Relaxed structures from a DFT study of Pd on Si's site in SiO2 (P3221)

They can include metastable forms and reference structures, such as a clean host or a free molecule. Learned potentials proposed many of the starting structures, and made any amorphous part.

A periodic cell (O48PdSi23, charge -2, atomic moments summing to 1.8 μB), relaxed in r2SCAN with forces of up to 0.26 eV/Å left:
72
Lattice="-4.9196 -8.521 0 -9.8392 0 0 0 0 -10.8317" pbc="T T T"
Si -13.423 -6.241 -10.768
Si -8.524 -6.211 -10.804
Si -6.128 -1.972 -10.734
O -9.488 -2.2 -10.555
O -11.951 -6.066 -10.166
O -7.09 -5.857 -10.144
O -4.651 -1.705 -10.136
O -2.192 -2.555 -9.78
O -9.489 -6.74 -9.651
O -4.65 -6.586 -9.625
O -7.138 -2.48 -9.586
Si -8.713 -2.374 -9.13
Si -10.987 -6.713 -8.993
Si -6.081 -6.336 -8.951
Si -3.59 -2.226 -9.036
O -11.394 -8.164 -8.574
O -9.098 -3.829 -8.472
O -6.591 -7.733 -8.348
O -4.122 -3.566 -8.325
O -9.217 -1.216 -8.204
O -3.386 -1.113 -7.901
O -10.936 -5.581 -7.806
O -6.071 -5.182 -7.811
Si -10.005 -4.393 -7.26
Si -7.409 -8.501 -7.205
Si -5.11 -4.061 -7.133
Pd -7.753 -0.353 -7.038
O -13.755 -7.085 -6.751
O -10.925 -3.233 -6.589
O -5.978 -2.82 -6.558
O -8.362 -7.426 -6.488
O -9.033 -4.928 -6.071
O -1.574 -0.671 -6.066
O -4.236 -4.657 -5.91
O -6.274 -0.262 -5.554
Si -3.699 -6.158 -5.504
Si -10.889 -2.071 -5.468
Si -8.511 -6.283 -5.376
Si -5.932 -1.774 -5.278
O -12.024 -6.043 -4.9
O -9.394 -1.859 -4.886
O -7.084 -5.968 -4.686
O -4.405 -1.831 -4.739
O -9.531 -6.789 -4.238
O -4.572 -6.637 -4.193
O -1.98 -2.52 -4.207
O -6.936 -2.456 -4.149
Si -11.052 -6.574 -3.736
Si -6.025 -6.442 -3.561
Si -8.449 -2.26 -3.63
Si -3.443 -2.288 -3.56
O -9.012 -3.625 -2.971
O -11.57 -7.855 -2.911
O -6.508 -7.845 -2.925
O -4.04 -3.614 -2.872
O -10.964 -5.389 -2.624
O -8.532 -1.095 -2.504
O -5.974 -5.334 -2.384
O -3.416 -1.127 -2.429
Si -10.046 -4.293 -1.915
Si -12.516 -8.507 -1.788
Si -7.427 -8.496 -1.773
Si -5.009 -4.215 -1.732
O -11.114 -3.205 -1.357
O -13.452 -7.395 -1.083
O -8.349 -7.375 -1.092
O -5.967 -3.116 -1.052
O -9.149 -4.931 -0.731
O -6.661 -0.657 -0.663
O -1.568 -0.654 -0.651
O -4.036 -4.847 -0.617
Si -11.023 -2.138 -0.143

A periodic cell (O48PdSi23, charge -4), relaxed in r2SCAN with forces of up to 0.22 eV/Å left:
72
Lattice="-4.9196 -8.521 0 -9.8392 0 0 0 0 -10.8317" pbc="T T T"
Si -3.612 -6.257 -10.817
Si -8.307 -6.307 -10.742
O -11.911 -6.122 -10.326
Si -6.199 -1.486 -10.298
O -6.855 -5.974 -10.18
O -9.56 -1.798 -10.074
O -2.25 -2.512 -9.884
O -4.598 -1.411 -9.919
O -9.409 -6.839 -9.715
O -4.525 -6.745 -9.59
O -7.195 -2.389 -9.364
Si -10.953 -6.941 -9.257
O -11.409 -8.469 -9.242
Si -3.532 -2.14 -8.96
O -7.065 -7.936 -8.828
Si -5.99 -6.662 -8.819
Si -8.707 -2.383 -8.777
O -9.282 -3.938 -8.579
O -4.145 -3.56 -8.479
O -10.949 -5.943 -7.92
O -6.087 -5.243 -7.935
O -3.082 -1.312 -7.675
Si -10.094 -4.659 -7.374
O -8.945 -1.617 -7.437
O -5.478 -7.593 -7.302
Si -5.062 -4.184 -7.297
Si -2.048 -0.012 -7.231
Pd -13.483 -8.195 -6.585
O -11.06 -3.579 -6.631
O -5.867 -2.975 -6.583
O -8.017 -7.55 -6.394
O -4.051 -4.905 -6.258
O -9.035 -5.141 -6.242
O -6.71 -0.39 -5.985
O -1.46 -0.926 -5.948
Si -13.408 -6.267 -5.467
Si -11.089 -2.426 -5.485
Si -6.151 -1.776 -5.506
Si -8.382 -6.364 -5.42
O -11.911 -5.912 -4.828
O -4.732 -1.581 -4.709
O -7.1 -5.784 -4.604
O -9.741 -2.445 -4.601
O -2.437 -2.827 -4.436
O -7.105 -2.49 -4.375
O -9.469 -6.858 -4.312
O -4.518 -6.193 -4.097
Si -10.913 -6.47 -3.702
Si -3.68 -2.162 -3.656
Si -8.496 -2.335 -3.62
Si -5.987 -6.127 -3.472
O -11.531 -7.745 -2.937
O -6.317 -7.594 -2.88
O -4.296 -3.259 -2.666
O -8.544 -0.978 -2.721
O -3.202 -0.927 -2.737
O -10.667 -5.31 -2.594
O -8.628 -3.604 -2.64
O -6.076 -5.049 -2.268
Si -12.541 -8.45 -1.888
Si -7.274 -8.404 -1.879
Si -9.768 -4.287 -1.737
Si -5.143 -3.962 -1.461
O -13.51 -7.348 -1.204
O -10.771 -3.158 -1.179
O -8.266 -7.386 -1.14
O -1.451 -0.654 -0.8
O -6.739 -0.646 -0.781
O -4.067 -4.838 -0.601
O -5.913 -2.918 -0.57
O -8.975 -4.975 -0.547
Si -10.926 -2.022 -0.033

A periodic cell (O108PdSi53, charge -4), relaxed in r2SCAN:
162
Lattice="7.3794 -4.2605 -10.8317 0 8.521 -10.8317 7.3794 4.2605 10.8317" pbc="T T T"
O 6.698 5.17 -18.222
Pd 8.563 4.561 -17.498
O 5.679 3.526 -16.741
Si 8.642 6.377 -16.26
Si 6.19 2.14 -16.193
O 7.64 2.273 -15.509
O 7.732 6.146 -14.875
Si 11.141 6.307 -14.506
Si 8.736 1.987 -14.39
Si 6.244 6.365 -14.318
O 10.686 4.937 -13.785
O 8.323 0.638 -13.592
O 5.649 5.072 -13.579
O 11.25 7.447 -13.353
O 8.769 3.205 -13.303
O 6.281 7.549 -13.209
Si 9.73 4.32 -12.652
Si 7.226 0.01 -12.584
Si 4.694 4.501 -12.382
O 6.277 1.179 -11.986
O 8.88 5.494 -11.951
O 3.838 5.589 -11.609
O 13.168 7.858 -11.576
O 3.257 7.995 -11.604
O 10.652 3.655 -11.497
O 8.058 -0.693 -11.397
O 5.722 3.714 -11.376
O 8.207 7.968 -11.432
Si 8.625 -2.101 -10.818
Si 6.209 2.297 -10.816
Si 11.15 2.279 -10.84
Si 8.758 6.595 -10.774
Si 3.7 7.005 -10.387
O 7.686 2.462 -10.188
O 5.308 6.909 -10.078
O 10.16 6.911 -10.05
O 12.594 5.991 -9.773
O 7.69 -2.67 -9.662
O 10.148 1.801 -9.667
O 7.723 6 -9.684
O 5.208 1.81 -9.644
O 2.689 6.147 -9.435
O 3.565 8.569 -9.202
Si 3.761 2.036 -8.982
Si 8.687 2.015 -9.007
Si 6.282 6.259 -8.999
Si 11.241 6.339 -8.963
Si 6.248 -2.455 -8.89
Si 1.159 6.207 -8.88
O 12.465 9.128 -8.901
O 10.65 4.899 -8.463
O 8.16 9.191 -8.479
O 5.709 4.884 -8.378
O 8.247 0.653 -8.297
O 6.232 -1.002 -8.041
O 8.73 3.208 -7.91
O 3.812 3.176 -7.836
O 6.494 7.271 -7.761
O 11.496 7.259 -7.695
O 0.852 6.961 -7.555
Si 9.781 4.259 -7.275
Si 12.531 8.588 -7.286
Si 7.212 -0.042 -7.24
Si 4.738 4.346 -7.194
Si 7.359 8.511 -7.249
O 11.165 0.868 -6.662
O 6.331 1.171 -6.589
O 3.839 5.514 -6.575
O 6.359 9.565 -6.574
O 11.439 9.644 -6.571
O 13.562 5.201 -6.472
O 8.975 5.402 -6.479
O 10.742 3.457 -6.259
O 0.829 3.623 -6.165
O 8.082 -0.717 -6.064
O 5.696 3.673 -6.058
O 8.398 7.971 -6.136
O 3.315 -0.659 -6.04
O 3.007 8.098 -5.964
Si 11.197 2.074 -5.575
Si 3.62 6.74 -5.486
Si 3.881 -2.055 -5.426
Si 1.36 2.3 -5.44
Si 6.246 2.286 -5.437
Si 8.792 6.59 -5.399
O 12.645 2.334 -4.904
O 5.142 6.938 -4.863
O 10.121 -1.712 -4.8
O 7.696 2.519 -4.753
O 2.811 2.609 -4.805
O 5.262 -1.692 -4.68
O 10.136 6.881 -4.587
O 10.178 1.72 -4.376
O 7.61 6.123 -4.395
O 5.239 1.782 -4.272
O 10.188 10.236 -4.298
O 5.241 10.313 -4.282
O 2.799 6.033 -4.232
O 12.578 6.001 -4.121
Si 6.144 6.367 -3.759
Si 8.765 1.984 -3.658
Si 13.639 2.033 -3.663
Si 8.737 10.482 -3.658
Si 3.782 2.044 -3.639
Si 11.18 6.417 -3.444
O 3.173 0.678 -3.065
O 5.623 4.971 -3.119
O 8.305 0.594 -2.992
O 13.151 0.676 -2.959
O 8.222 9.105 -2.985
O 10.614 5.04 -2.824
O 13.667 3.238 -2.585
O 8.904 3.097 -2.496
O 6.277 7.408 -2.527
O 8.753 11.639 -2.537
O 3.897 3.124 -2.441
O 11.226 7.563 -2.301
Si 2.27 0.028 -1.88
Si 4.801 4.338 -1.883
Si 12.202 0.021 -1.822
Si 7.333 0.084 -1.803
Si 7.256 8.486 -1.841
Si 9.756 4.239 -1.736
O 1.282 1.147 -1.266
O 6.513 1.359 -1.277
O 3.84 5.423 -1.176
O 6.348 9.632 -1.192
O 11.281 1.141 -1.13
O 8.715 5.253 -1.032
O 5.848 3.813 -0.769
O 8.134 7.77 -0.694
O 10.748 3.629 -0.64
Si 6.348 2.433 -0.089
Si 6.279 10.766 -0.033
Si 11.328 2.268 0.055
Si 8.641 6.442 0.057
O 2.745 2.381 0.582
O 12.795 2.567 0.582
O 7.768 2.669 0.637
O 5.227 6.753 0.649
O 7.717 10.991 0.619
O 10.092 6.727 0.696
O 5.311 1.879 0.973
O 10.195 1.861 1.147
O 7.637 5.955 1.228
Si 3.814 1.618 1.574
Si 8.749 2.063 1.774
Si 6.154 6.147 1.833
O 7.946 8.927 2.244
O 5.546 4.719 2.298
O 10.66 4.904 2.501
O 3.888 2.672 2.894
O 8.798 3.112 3.007
O 6.211 7.178 3.076
Si 4.688 3.961 3.465
Si 7.147 8.436 3.565
Si 9.757 4.233 3.655
O 8.818 5.362 4.316
O 5.742 3.53 4.624
Si 6.256 2.199 5.37
O 7.716 2.443 6.009
O 7.744 6.09 6.574

A periodic cell (O48PdSi23, charge -4), relaxed in HSE06:
72
Lattice="-4.9196 -8.521 0 -9.8392 0 0 0 0 -10.8317" pbc="T T T"
Si -3.616 -6.262 -10.812
Si -8.304 -6.309 -10.743
O -11.925 -6.11 -10.311
Si -6.197 -1.481 -10.299
O -6.864 -5.965 -10.17
O -9.579 -1.808 -10.072
O -2.271 -2.513 -9.893
O -4.611 -1.409 -9.893
O -9.419 -6.836 -9.731
O -4.533 -6.752 -9.596
O -7.207 -2.381 -9.386
Si -10.955 -6.934 -9.263
O -11.411 -8.456 -9.249
Si -3.536 -2.135 -8.951
O -7.068 -7.912 -8.811
Si -5.988 -6.653 -8.814
Si -8.711 -2.382 -8.788
O -9.275 -3.937 -8.579
O -4.137 -3.553 -8.46
O -10.934 -5.943 -7.924
O -6.078 -5.234 -7.939
O -3.07 -1.307 -7.679
O -8.94 -1.616 -7.457
Si -10.078 -4.663 -7.376
O -5.474 -7.592 -7.31
Si -5.058 -4.182 -7.29
Si -2.038 -0.008 -7.234
Pd -13.502 -8.222 -6.586
O -11.036 -3.589 -6.619
O -5.87 -2.981 -6.576
O -8.006 -7.565 -6.376
O -9.013 -5.151 -6.259
O -4.053 -4.915 -6.257
O -1.439 -0.931 -5.972
O -6.742 -0.413 -5.975
Si -13.418 -6.277 -5.47
Si -11.08 -2.421 -5.492
Si -6.166 -1.788 -5.497
Si -8.385 -6.372 -5.421
O -11.932 -5.921 -4.819
O -4.754 -1.594 -4.692
O -7.118 -5.794 -4.587
O -9.744 -2.419 -4.595
O -2.439 -2.807 -4.453
O -7.116 -2.509 -4.372
O -9.491 -6.854 -4.333
O -4.538 -6.21 -4.114
Si -10.92 -6.463 -3.705
Si -3.678 -2.156 -3.658
Si -8.498 -2.324 -3.614
Si -5.993 -6.124 -3.469
O -11.519 -7.729 -2.92
O -6.307 -7.585 -2.859
O -3.197 -0.913 -2.752
O -4.259 -3.259 -2.654
O -8.526 -0.963 -2.727
O -10.664 -5.296 -2.612
O -8.64 -3.583 -2.628
O -6.065 -5.028 -2.285
Si -12.527 -8.447 -1.884
Si -7.269 -8.406 -1.877
Si -9.77 -4.287 -1.737
Si -5.128 -3.957 -1.463
O -13.497 -7.36 -1.189
O -10.782 -3.178 -1.166
O -8.257 -7.394 -1.132
O -6.722 -0.652 -0.792
O -1.454 -0.671 -0.806
O -8.968 -4.986 -0.565
O -4.073 -4.853 -0.604
O -5.889 -2.91 -0.573
Si -10.94 -2.036 -0.032

A periodic cell (O48PdSi23, charge +2), relaxed in DD-RSH-CAM with forces of up to 0.11 eV/Å left:
72
Lattice="-4.9196 -8.521 0 -9.8392 0 0 0 0 -10.8317" pbc="T T T"
Si -6.11 -2.009 -10.79
O -11.939 -6.021 -10.274
O -6.881 -6.048 -10.275
O -9.596 -1.885 -10.221
O -4.685 -1.787 -10.136
O -9.332 -6.49 -9.749
O -2.215 -2.542 -9.734
O -4.461 -6.721 -9.556
O -7.123 -2.491 -9.631
Si -10.79 -6.338 -9.254
Si -8.605 -2.393 -9.115
Si -5.977 -6.483 -9.035
Si -3.614 -2.221 -9.045
O -11.221 -7.946 -8.822
O -6.484 -7.817 -8.332
O -9.078 -3.687 -8.339
O -4.074 -3.542 -8.275
O -8.708 -1.12 -8.004
O -3.495 -1.017 -8.014
O -10.886 -5.506 -7.899
O -5.937 -5.327 -7.935
Pd -12.561 -7.826 -7.447
Si -7.456 -8.516 -7.264
Si -9.981 -4.345 -7.185
Si -5.043 -4.225 -7.229
O -8.373 -7.427 -6.554
O -10.908 -3.254 -6.512
O -5.976 -3.135 -6.534
O -1.7 -0.764 -6.158
O -13.901 -7.452 -6.134
O -9.047 -4.998 -6.09
O -4.143 -4.95 -6.096
O -6.53 -0.591 -6.009
Si -8.527 -6.338 -5.404
Si -6.06 -2.074 -5.363
Si -1.217 -2.085 -5.424
Si -3.739 -6.101 -5.108
O -9.653 -1.732 -4.755
O -12.051 -6.136 -4.741
O -7.132 -6.056 -4.68
O -4.659 -1.825 -4.707
O -9.598 -6.848 -4.337
O -2.242 -2.573 -4.298
O -7.209 -2.396 -4.35
O -4.665 -6.457 -3.914
Si -10.977 -6.583 -3.599
Si -3.634 -2.303 -3.572
Si -8.624 -2.193 -3.631
Si -6.196 -6.43 -3.447
O -9.103 -3.569 -3.018
O -11.522 -7.901 -2.903
O -6.573 -7.865 -2.899
O -4.212 -3.639 -2.908
O -10.819 -5.443 -2.507
O -8.473 -1.101 -2.485
O -3.501 -1.15 -2.487
O -6.197 -5.307 -2.322
Si -9.918 -4.296 -1.868
Si -2.569 -0.057 -1.807
Si -7.542 -0.021 -1.78
Si -5.132 -4.259 -1.746
O -13.372 -7.423 -1.096
O -8.366 -7.443 -1.113
O -10.898 -3.285 -1.123
O -6.004 -3.12 -1.077
O -8.856 -4.89 -0.827
O -4.181 -4.95 -0.658
O -1.649 -0.759 -0.718
O -6.657 -0.668 -0.619
Si -8.314 -6.205 -0.125
Si -11.037 -2.12 -0.051
Si -13.433 -6.269 -0.013

A periodic cell (O48PdSi23, charge -4), relaxed in DD-RSH-CAM with forces of up to 0.20 eV/Å left:
72
Lattice="-4.9196 -8.521 0 -9.8392 0 0 0 0 -10.8317" pbc="T T T"
Si -8.304 -6.332 -10.752
Si -3.64 -6.276 -10.807
O -11.988 -6.088 -10.259
Si -6.199 -1.488 -10.326
O -6.909 -5.946 -10.138
O -9.665 -1.859 -10.045
O -2.353 -2.489 -9.942
O -9.473 -6.794 -9.799
O -4.669 -1.418 -9.811
O -4.602 -6.749 -9.642
O -7.263 -2.338 -9.466
O -11.42 -8.416 -9.296
Si -10.974 -6.907 -9.28
Si -3.548 -2.116 -8.937
O -7.129 -7.815 -8.751
Si -6.009 -6.625 -8.814
Si -8.729 -2.378 -8.813
O -9.257 -3.92 -8.552
O -4.118 -3.508 -8.389
O -10.893 -5.92 -7.951
O -6.018 -5.226 -7.943
O -3.011 -1.276 -7.727
O -8.907 -1.599 -7.504
O -5.457 -7.609 -7.358
Si -10.034 -4.675 -7.372
Si -5.029 -4.186 -7.266
Si -6.927 -8.512 -7.24
Pd -13.509 -8.252 -6.595
O -10.939 -3.619 -6.552
O -5.838 -3.02 -6.522
O -7.929 -7.609 -6.292
O -8.969 -5.228 -6.309
O -4.042 -4.946 -6.265
O -1.381 -0.967 -6.054
O -6.784 -0.493 -5.953
Si -13.455 -6.295 -5.465
Si -11.058 -2.412 -5.491
Si -6.19 -1.838 -5.466
Si -8.397 -6.412 -5.411
O -12.01 -5.951 -4.766
O -4.82 -1.643 -4.616
O -7.202 -5.831 -4.504
O -2.461 -2.74 -4.508
O -9.78 -2.351 -4.535
O -9.566 -6.862 -4.407
O -7.179 -2.545 -4.394
O -4.623 -6.218 -4.171
Si -10.937 -6.446 -3.714
Si -3.664 -2.129 -3.655
Si -8.512 -2.282 -3.603
Si -6.022 -6.099 -3.453
O -11.491 -7.663 -2.855
O -6.291 -7.516 -2.764
O -8.447 -0.916 -2.76
O -3.151 -0.859 -2.826
O -10.604 -5.254 -2.697
O -8.677 -3.483 -2.583
O -4.166 -3.205 -2.596
O -6.016 -4.942 -2.347
Si -12.485 -8.433 -1.871
Si -7.238 -8.426 -1.874
Si -9.755 -4.295 -1.756
Si -5.079 -3.935 -1.476
O -8.198 -7.478 -1.055
O -13.449 -7.388 -1.147
O -10.786 -3.282 -1.094
O -1.442 -0.778 -0.881
O -6.696 -0.678 -0.814
O -8.922 -5.062 -0.676
O -4.1 -4.902 -0.639
O -5.813 -2.899 -0.567
Si -10.98 -2.098 -0.04

A periodic cell (O48PdSi23, charge +2), relaxed in HSE06:
72
Lattice="-4.9196 -8.521 0 -9.8392 0 0 0 0 -10.8317" pbc="T T T"
Si -3.641 -6.259 -10.83
O -9.535 -1.817 -10.262
O -12 -5.973 -10.224
O -7.022 -6.018 -10.244
O -4.601 -1.728 -10.198
O -9.474 -6.688 -9.704
O -2.148 -2.497 -9.66
O -4.576 -6.765 -9.611
O -7.036 -2.423 -9.598
Si -10.923 -6.394 -9.139
Si -8.547 -2.321 -9.123
Si -6.07 -6.52 -9.038
Si -3.609 -2.239 -9.033
O -11.405 -7.98 -8.675
O -6.598 -7.888 -8.378
O -4.145 -3.622 -8.401
O -9.036 -3.601 -8.316
O -8.749 -0.942 -8.096
O -10.915 -5.429 -7.865
O -6.039 -5.375 -7.892
O -3.561 -1.129 -7.865
Si -5.08 -4.257 -7.269
Pd -12.323 -8.508 -7.216
Si -9.998 -4.264 -7.178
Si -2.61 0.001 -7.22
O -8.482 -7.387 -6.583
O -10.95 -3.136 -6.562
O -5.991 -3.092 -6.575
O -13.676 -7.586 -6.34
O -4.127 -4.931 -6.132
O -1.691 -0.634 -6.054
O -9.068 -4.897 -6.039
O -6.446 -0.532 -5.787
Si -8.531 -6.281 -5.412
Si -10.991 -2.003 -5.405
Si -3.637 -6.205 -5.316
Si -5.995 -2.121 -5.305
O -11.961 -6.104 -4.849
O -7.071 -6.027 -4.782
O -9.5 -1.753 -4.828
O -4.548 -1.836 -4.734
O -9.525 -6.795 -4.249
O -4.62 -6.7 -4.171
O -7.081 -2.53 -4.225
O -2.099 -2.521 -4.203
Si -10.976 -6.551 -3.612
Si -6.127 -6.504 -3.572
Si -8.56 -2.255 -3.611
Si -3.545 -2.304 -3.539
O -11.538 -7.91 -2.973
O -6.594 -7.911 -2.969
O -9.098 -3.635 -3.005
O -4.125 -3.674 -2.928
O -10.95 -5.405 -2.485
O -8.481 -1.14 -2.456
O -6.055 -5.377 -2.43
O -3.532 -1.166 -2.411
Si -12.471 -8.519 -1.804
Si -10.013 -4.263 -1.841
Si -5.099 -4.257 -1.773
Si -2.603 -0.004 -1.803
O -13.399 -7.375 -1.153
O -8.464 -7.371 -1.195
O -10.962 -3.14 -1.179
O -6.03 -3.107 -1.136
O -9.045 -4.858 -0.686
O -4.191 -4.883 -0.603
O -6.62 -0.606 -0.634
O -1.669 -0.608 -0.635
Si -8.471 -6.228 -0.071
Si -6.054 -1.968 -0.002
Si -1.201 -2.016 -0.035
